DFT results

PdRh2Sn [I4/mmm, No. 139]; r2SCAN; calculated VBM–CBM gap 0.00 eV
AgAl2RuTi2 [P-6m2, No. 187]; PBEsol; compression modulus 148 GPa
AlBr6Lu [C2, No. 5]; PET-OMat-S+D3(BJ) (machine-learned potential); formation energy -1.76 eV/atom
CoO2Pt delafossite; optB86b-vdW; mean Fermi velocity ⟨vF⟩ 5.271 10⁵ m/s
AsSAt [P21/m]; HLE16 (remark: doubtful); directionally averaged hole effective mass (harmonic mean) 0.375 m0
Zr4Ti4Si3Ge [I4mm]; LDA (remark: doubtful: it includes the strain energy of another functional's geometry); mixing energy relative to ZrTiSi and ZrTiGe in the P4/nmm structure -0.020 meV/atom
Fe2Y3Zn [P4/mmm, No. 123]; PBEsol (remark: doubtful: it relaxed to a cell whose proportions differ from the given one's by over 8%); C13 50.33 GPa; C33 106.3 GPa; C44 28.21 GPa; max. atomic spin moment ms 1.775 μB; Poisson's ratio (Voigt–Reuss–Hill average) 0.315; longitudinal sound speed in the polycrystalline material 4.113 km/s
CFeSe2Ta [P3m1, No. 156]; HSE06+D3(BJ) (remark: without LO-TO splitting); highest optical phonon frequency at Γ 696 cm-1
ordered Sn0.4Si0.4Ge0.2 [R3m, No. 160], under uniaxial strain of -2.4% in the [0001] direction; r2SCAN; average lateral strain 0.461 %
AgMgZn2 [I4/mmm, No. 139]; HSE06; compression modulus 66 GPa
AgCl [P4_2/mnm, No. 136]; PBEsol; mean atomic volume 26.6 Å³/atom [lab value: AgCl (Fm-3m): volume = 21.33 Å³/atom (diffraction)]
SiTa [Pnma, No. 62], +1% strain along [001], no Poisson relaxation; HSE06; lowest zone-center optical phonon frequency (negative if imaginary) 97.98 cm-1
Sr4ZnCdBi4 [Cm], +2.4% biaxial strain in the (001) plane; MACE-MPA-0 (machine-learned potential); mean atomic volume 35.4 Å³/atom
AlGa6N7 [I-4m2, No. 119]; PET-OMat-S (machine-learned potential); mean atomic volume 11.6 Å³/atom
CsNa2InCl6 [R3]; PBEsol; static dielectric constant κ 7.6
Sr2LaSbO6 [C2/m]; MACE-MPA-0 (machine-learned potential); compression modulus 113 GPa